With PBEsol, we obtain for the (100) surface of SmPtSi (space group I41md) (4.2 Å film) a specific surface energy of 1.31 J/m^2. With HSE06, we obtain for a (11-20)-oriented surface of rhombohedral MgPbSe2 (space group No. 160) (8.0 Å thick film) an E_vac − E_CBM of 2.83 eV. With r2SCAN, we obtain for the (001) surface of YRuSn2 (space group Cmcm) (11.0 Å film) a density of states within about 0.2 eV of the Fermi energy of 0.537 states/eV per atom. Calculations on monoclinic LaY3Sn4 (space group No. 8) with r2SCAN yield a speed of sound (shear waves, polycrystal) of 2.336 km s⁻¹ and an elastic-constant Debye temperature T_D of 252.7 K. Calculations on a (110) surface slab of TaRh2Al (ca. 10 Å thick, outermost aluminum exchanged for tin) with HSE06 yield an electron work function of 4.49 eV. Calculations on orthorhombic Au4Bi4O4SeS3 (space group No. 44) with SevenNet-l3i5 (machine-learned potential) yield a highest Γ-point phonon frequency of the simulation cell of 448.4 cm⁻¹ and an energy relative to the composition-weighted average of AuBiOS and AuBiOSe in their Cmme forms of 1.957 meV/atom. Calculations on an Al-for-B substitution (Al_B) in a sheet of AgBSe2 (1 of 8 replaced) with HISS (remark: doubtful) yield an E_vac − E_CBM of 3.54 eV. With vdW-DF3-opt2, we obtain for a neutral Bi vacancy defect (Vac_Bi) in tetragonal Sr5Si2Bi (space group No. 140) (32-site supercell, all Δμ = 0 relative to the elemental phases) (remark: doubtful: it includes the strain energy of another functional's geometry) a ΔE_f of 3.28 eV. Calculations on a Hg-for-Ga substitution (Hg_Ga) in tetragonal lithium tetraiodogallate (space group No. 82) (1 of 5 replaced) with HSE06 yield a computed width of the largest electronic gap close to E_F of 3.144 eV, a computed occupied-unoccupied gap of 0.549 eV, a net spin magnetisation per cell of 1 μB and a max. atomic spin moment m_s of 0.151 μB. Calculations on neutral Mg on the Ni site (Mg_Ni) in cubic MgPrNi4 (space group No. 216) (simulation box of 24 atoms) with mBEEF yield a net spin magnetisation per cell of 6.68 μB and a max. atomic spin moment m_s of 2.028 μB. Calculations on monoclinic PdCo2AuIn6 (space group No. 6) with r2SCAN yield a R(589 nm) of 56.05 %, an index of refraction n for 589 nm light of 3.833, an imaginary part of the refractive index at 589 nm of 3.395, an index of refraction n for 193 nm light of 1.021 and an imaginary part of the refractive index at 193 nm of 2.047. With r2SCAN, we obtain for triclinic Ni2Pd2CuAg (space group No. 2) (remark: doubtful: it includes the strain energy of another functional's geometry) an energy relative to the composition-weighted average of Pd4CuAg and Ni4CuAg in their C2/m forms of 8.256 meV/atom. With HSE06, we obtain for a (001)-oriented surface of B19 VPt (19.0 Å thick film) (remark: doubtful: it includes the strain energy of another functional's geometry) a specific surface energy of 2.09 J/m^2. With PBEsol, we obtain for a (010) surface slab of FeCo2B (ca. 10 Å thick, outermost cobalt exchanged for palladium) a density of states within about 0.2 eV of the Fermi energy of 0.897 states/eV per atom, a spin polarisation in the vicinity of the Fermi level of -53.29 % and a max. atomic spin moment m_s of 2.332 μB. Calculations on a neutral Ga vacancy defect (Vac_Ga) (site 1 of 2) in monoclinic YSc2Ga3N6 (space group No. 12) (simulation box of 36 atoms) with PBEsol (remark: doubtful) yield a net spin magnetisation per cell of 0.343 μB and a max. atomic spin moment m_s of 0.051 μB. Calculations on a (100)-oriented surface of tetragonal BaAgSn (space group No. 129) (4.9 Å thick film) with PBEsol yield a specific surface energy of 0.62 J/m^2. Calculations on a N-for-O substitution (N_O) (next to 1 Ge) in tetragonal U2SiGeO8 (space group No. 82) (doped with 12.5% nitrogen) with PBE0 yield a net spin magnetisation per cell of 3 μB and a max. atomic spin moment m_s of 1.669 μB. With HSE06, we obtain for a (010)-oriented surface of orthorhombic Th2Al2C3 (space group No. 58) (5.8 Å thick film) (remark: doubtful: it includes the strain energy of another functional's geometry) a specific surface energy of 1.84 J/m^2. Calculations on monoclinic Ga3AlPN2As (space group No. 6) with LDA yield an energy relative to the composition-weighted average of Ga3AlP3As and Ga3AlN3As in their Pm forms of 15.46 meV/atom. Calculations on a neutral Cu vacancy defect (Vac_Cu) in tetragonal YCu4Zn2 (space group No. 139) (28-site supercell, all Δμ = 0 relative to the elemental phases) with HSE06 (remark: doubtful: it includes the strain energy of another functional's geometry) yield a ΔE_f of 0.73 eV. Calculations on a (101)-oriented surface of tetragonal Sr3Au2Sn (space group No. 123) (14.4 Å thick film) with HSE06 (remark: doubtful) yield a density of states within about 0.2 eV of the Fermi energy of 0.521 states/eV per atom. Calculations on Sb substituting for Se (site 4 of 5) in Zr2Pt3Se10 (space group P-3m1) (1 in 30) with rVV10 yield a density of states within about 0.4 eV of the Fermi energy of 0.237 states/eV per atom. Calculations on a Zr-for-Ti substitution (Zr_Ti) in tetragonal TiGaAl (space group No. 141) (1 of 8 replaced) with r2SCAN yield a lattice parameter along the a axis of 3.966 Å, a unit-cell edge length c of 24.24 Å, an average distance from the impurity site to the 12 nearest atoms of 2.873 Å and a volume change per atom of 1.981 %. Calculations on Nb11Mo (space group Cmmm) with r2SCAN yield a computed bandgap energy of 0.00 eV. With HSE06+D3(BJ), we obtain for 4H(a)-tantalum diselenide a density of states within about 0.4 eV of the Fermi energy of 0.534 states/eV per atom. Calculations on a Sb-for-Se substitution (Sb_Se) in tetragonal BeCu2GeSe4 (space group No. 121) (1 of 16 replaced) with r2SCAN yield a lattice parameter along the a axis of 5.400 Å, a unit-cell edge length c of 11.30 Å, an average distance from the impurity site to the 4 nearest atoms of 2.505 Å and a volume change per atom of 1.460 %. With LDA, we obtain for a Cd-for-Bi substitution (Cd_Bi) in skippenite (Bi2Se2Te) (1 of 14 replaced) a computed width of the largest electronic gap close to E_F of 0.765 eV and a computed occupied-unoccupied gap of 0.000 eV. When undoped Bi2Se2Te (alloy, R-3m) is measured, the band gap is 0.25 eV (ARPES at 10-80 K). Calculations on neutral interstitial F (F_i) in triclinic CsSnGaF6 (space group No. 1) (simulation box of 27 atoms) with PBEsol yield a max. displacement of host atoms of 0.266 Å. With r2SCAN, we obtain for a (100)-oriented surface of tetragonal SrZn2InGa (space group No. 107) (6.6 Å thick film) (remark: doubtful) a density of states within about 0.2 eV of the Fermi energy of 0.444 states/eV per atom. With HSE06+D3(BJ), we obtain for neutral Br on the S site (Br_S) in orthorhombic LuSBr (space group No. 59) (24-site supercell, all Δμ = 0 relative to the elemental phases) (remark: doubtful: it includes the strain energy of another functional's geometry) a ΔE_f of 1.93 eV. With HSE06, we obtain for tetragonal LiBSe2 (space group No. 122) an atomic volume of 17.6 Å^3/atom. With HSE06, we obtain for trigonal Co3AuSn2 (space group No. 164) a density of states within about 0.2 eV of the Fermi energy of 0.295 states/eV per atom, a spin polarisation in the vicinity of the Fermi level of -32.18 % and a max. atomic spin moment m_s of 1.674 μB.